Compound  Space group  Theory  Volume per atom [Å3/atom]  experiment
FePd12Cu6  R-3  r2SCAN  14  -
La3FeC4  C2/m  r2SCAN  17  -
MnPd5Bi  P4/mmm  r2SCAN  17  -
Hf4TaRu5  P4/mmm  r2SCAN  17  -
Mn2NiAuN  P4/mmm  r2SCAN  12  -
TiNbGa2  P4/mmm  r2SCAN  16  -
C24H16Cd2N14O6  P-1  r2SCAN+rVV10  11  -
VCo8  I4/mmm  r2SCAN  11  -
C16H16CdN6O8  P-1  r2SCAN+rVV10  9  volume 9.49 Å³/atom (173 K, diffraction)
boron monophosphide  R-3m  r2SCAN  12  BP (F-43m): volume 11.68 Å³/atom (diffraction)
CaRhIn  Pnma  r2SCAN  22  -
RbIF6  R-3  r2SCAN  17  -
mu-Ta7Co6  -  r2SCAN  14  -
CaCd2Br6  C2/m  r2SCAN+rVV10  30  -
NaCu3MnSe4  P-43m  r2SCAN  22  -
Ca2La3YTe6  C2/m  r2SCAN+rVV10  32  -
MgCdPu2O8  Cmmm  r2SCAN  13  -
Tb5Tl3  I4/mcm  r2SCAN  29  Tb5Tl3 (P63/mcm): volume 28.78 Å³/atom (diffraction)
Ti3MnNi2Al3  P-62m  r2SCAN  14  -
Ba3Au2Zn4  C2/m  r2SCAN  28  -
Sr3SiAs4  Pnma  r2SCAN+rVV10  27  -
FeCo2Zn  P4/mmm  r2SCAN  12  -
Ba2Ni5Ge4  C2/m  r2SCAN  19  -
TlInPaBr6  P-31c  r2SCAN+rVV10  39  -
Ba3TaAs4  Pnma  r2SCAN+rVV10  31  -
ZrIr6Zn5  Cmmm  r2SCAN  14  -
Ta2NiB3  Fmmm  r2SCAN  10  -
Sc5RhPt4  P4/mmm  r2SCAN  17  -
YInBi2  P4/mmm  r2SCAN+rVV10  29  -
Na2CeTiS4  P2/m  r2SCAN  22  -
Li2MoO3(TeO3)  P21/c  r2SCAN  12  volume 12.17 Å³/atom (293 K, diffraction)
Hf4Nb2C3S3  C2/c  r2SCAN  14  -